Crystal; Symmetry; System; Theory; Calculated band gap [eV]; experiment
tetragonal SnMgO2; P4mm, #99; -; HSE06@PBE; 2.26; -
orthorhombic MgFeO2; Pmmm, #47; under biaxial strain of +1% in the (001) plane; PBE; 0.00; -
tetragonal Ca2AuGaO4; P4/mmm, #123; -; WC; 0.00; -
monoclinic ordered MgS0.25Se0.75; Pm, #6; -; HSE06@PBE; 3.73; -
hexagonal lanthanum sesquioxide; P-3m1, #164; -; HSE06; 5.29; band gap = 5.5 eV (optical edge)
trigonal MgCdNF; P3m1, #156; under biaxial strain of +3% in the (0001) plane; PBEsol; 0.00; -
orthorhombic ordered Hf0.25Zr0.75O2; Amm2, #38; -; HSE06@PBE; 6.15; -
BaPbTi2O6; P4/mmm; +1% biaxial strain in the (110) plane; PBE; 1.80; -
LiNbO3; C2/m; -1.6% uniaxial strain along [010]; HSE06@PBE; 5.54; unstrained LiNbO3 (R3c): band gap = 4.0 eV (approximate)
TlCl; F-43m; -; GW (G0W0 from PBE); 5.19; TlCl (CsCl structure, Pm-3m): band gap = 3.25 eV (4.2 K, indirect, X6+ to R6-)
AlP; P63/mmc; -; LDA; 0.37; AlP (phase not stated): band gap = 2.45 eV (approximate)
tetragonal Ta2PbSiGe4; P-42m, #111; -; r²SCAN; 0.00; -
trigonal ordered Hg0.5Zn0.5Se; P3m1, #156; +1% uniaxial strain parallel to [0001]; LDA; 0.00; -
monoclinic W3AlMo2N6; Cm, #8; -; PBE; 0.00; -
tetragonal ordered Sn0.5Ge0.5O2; P-421m, #113; -; optB88-vdW; 1.18; -
monoclinic Al4PAs2Sb; Pm, #6; under biaxial strain of -2.25% in the (010) plane; GW (G0W0 from PBEsol); 1.44; -
1T-platinum disulphide; -; lattice fixed to that of PtSe2; HSEsol; 0.63; unstrained PtS2 (P-3m1): band gap = 0.7 eV (powder, quoted from Hulliger)
SnWO5; Amm2; -; HSEsol; 1.18; -
monoclinic AuPdCo2Ge4; Pm, #6; -; PBEsol; 0.00; -
rhombohedral Zr2Ti4NbN7; R-3m, #166; under biaxial strain of +0.5% in the (0001) plane; PBE; 0.00; -
CsFeBr4; P4/mmm; on the lattice of RbFeBr4; PBEsol; 0.26; -
monoclinic Rb2Mg8YLuSb8; C2/m, #12; under biaxial strain of +1% in the (001) plane; PBEsol; 0.30; -
hexagonal Hf5CuSn3; P63/mcm, #193; -; r²SCAN; 0.00; -
rhombohedral Li2TaNbS6; R3, #146; -; HSE06@PBE; 1.78; -
hexagonal HfTa2NbN4; P-6m2, #187; -; WC; 0.00; -
orthorhombic InB2P3; Fmm2, #42; -; HSEsol; 0.00; -
trigonal ZrSi7C8; P3m1, #156; -; PBE0@PBE; 2.42; -
cubic MgNi2O4; Fd-3m, #227; ferromagnetic (001) planes stacked antiferromagnetically; PBEsol; 0.00; -
thiogallate-type cadmium aluminum selenide; -; under biaxial strain of +2.4% in the (001) plane; TASK; 3.52; unstrained CdAl2Se4 (I-4): band gap = 3.08 eV (13 K, optical energy gap)
simple hexagonal elemental tin; -; -; LDA; 0.00; Sn (α): band gap = 0.0 eV (300 K, direct)
La3TiAl2O9; P4/mmm; +3% biaxial strain in the (001) plane, other dimensions held; PBEsol; 0.00; -
thiospinel ZnCo2S4; -; +3% uniaxial strain parallel to [001]; PBEsol; 0.47; -